First-principles data

We ran vdW-DF3-opt2 on HgPb2Cl4 in No. 12 and found that its average volume per atom is 34.6 A^3/atom. We ran TM on Ag2HgI4 in P-42m and found that its average volume per atom is 36.3 A^3/atom. As measured, Ag2HgI4 (P-42m) has a volume of 36.41 Å³/atom (diffraction). We ran optB88-vdW on KCaP in No. 189 and found that its average volume per atom is 27.7 A^3/atom. When Cu2HgSiS4 in No. 7 is calculated with hybrid DFT (HSE06), the average volume per atom is 19.6 A^3/atom. We ran PET-MAD-S 1.6 (machine-learned potential) on ordered Cs0.5Rb0.5SbS0.5Te1.5 in No. 1 and found that its average volume per atom is 42.7 A^3/atom. We ran DFT-PBEsol on Nb3Mo3N4 in P4mm and found that its average volume per atom is 11.4 A^3/atom. We ran DFT (r2SCAN) on Ag2S in No. 63 and found that its average volume per atom is 20.4 A^3/atom. In the lab, Ag2S (P21/c) shows a volume of 18.95 Å³/atom (diffraction). When HgZn3O4 in P-4m2 is calculated with DFT-PBEsol, the average volume per atom is 13.1 A^3/atom. We ran DFT-PBEsol on TiTaNb2Ge2 in P4mm and found that its average volume per atom is 16.7 A^3/atom. When ordered Pd3Te0.5Se1.5 in No. 146 is calculated with TM, the average volume per atom is 19.0 A^3/atom. We ran DFT-PBEsol on WZ InP (-2.4% strain applied along the [11-20] axis) and found that its average volume per atom is 25.1 A^3/atom. In experiments on unstrained InP (F-43m), the volume is 25.03 Å³/atom (diffraction). We ran DFT (r2SCAN) on WNi2Cu in No. 123 and found that its average volume per atom is 12.0 A^3/atom. When CuB2O4 in No. 15 is calculated with hybrid DFT (HSE06) (remark: not the ground state), the average volume per atom is 8.1 A^3/atom. Measurements on CuB2O4 (I-42d) find a volume of 8.82 Å³/atom (diffraction). We ran hybrid DFT (HSE06) on Ag2ZnPbTe4 in No. 121 (P = 4 GPa) and found that its average volume per atom is 30.5 A^3/atom. We ran GAM on ordered In0.8Al0.2As in No. 119 and found that its average volume per atom is 29.4 A^3/atom. We ran hybrid DFT (HSE06) on FeSi in No. 221 (+1% biaxial strain parallel to (110)) and found that its average volume per atom is 10.1 A^3/atom. When ordered Zn0.5Cd0.5Ge0.5Si0.5As2 in No. 82 is calculated with r2SCAN+rVV10, the average volume per atom is 23.0 A^3/atom. When ordered Mg0.25Zn0.25Hg0.5S in No. 121 is calculated with DFT-PBEsol, the average volume per atom is 23.0 A^3/atom. When Cu2AgNi3O6 in C2/m is calculated with DFT (r2SCAN) (remark: doubtful), the average volume per atom is 9.9 A^3/atom. We ran DFT-PBEsol on YSc2AlInN5 in No. 8 and found that its average volume per atom is 11.6 A^3/atom. When Pd2RhIn3 in No. 164 is calculated with DFT (LDA), the average volume per atom is 16.4 A^3/atom. We ran PET-MAD-S 1.6 (machine-learned potential) on CaMoN2 in No. 194 and found that its average volume per atom is 11.3 A^3/atom. We ran vdW-DF on MgLiAgTiSe4 in No. 82 and found that its average volume per atom is 27.6 A^3/atom. We ran CHGNet 0.3.0 (machine-learned potential) on CrB-type ScSi (-3% strain applied along the [010] axis) and found that its average volume per atom is 18.1 A^3/atom. When VCrRu2 in No. 123 is calculated with DFT-PBEsol, the average volume per atom is 13.0 A^3/atom. We ran DFT (r2SCAN) on D022 NbAl3 in No. 139 and found that its average volume per atom is 15.8 A^3/atom. We ran DFT-PBEsol on PtNi2Si4 in No. 166 (P = 6 GPa) and found that its average volume per atom is 13.1 A^3/atom. We ran CAM-B3LYP on RbScO2 in P63/mmc (+2% uniaxial strain along [1-100]) and found that its average volume per atom is 14.9 A^3/atom. Experiment gives unstrained RbScO2 (P63/mmc) a volume of 14.63 Å³/atom (diffraction). When chalcopyrite CdSnSb2 is calculated with DFT (r2SCAN), the average volume per atom is 35.0 A^3/atom. We ran DFT-PBEsol on NaInTe2 in No. 122 and found that its average volume per atom is 37.5 A^3/atom. When NaInTe2 (I4/mcm) is measured, the volume is 31.53 Å³/atom (diffraction). When enargite (Cu3AsS4) (-0.5% biaxial strain parallel to (100)) is calculated with MACE-MPA-0 (machine-learned potential), the average volume per atom is 18.5 A^3/atom. In the lab, unstrained Cu3AsS4 (Pmn21) shows a volume of 18.46 Å³/atom (diffraction). We ran PET-MAD-S 1.6 (machine-learned potential) on Sn2Si3C3 in No. 6 (+1% biaxial strain parallel to (100)) and found that its average volume per atom is 16.0 A^3/atom.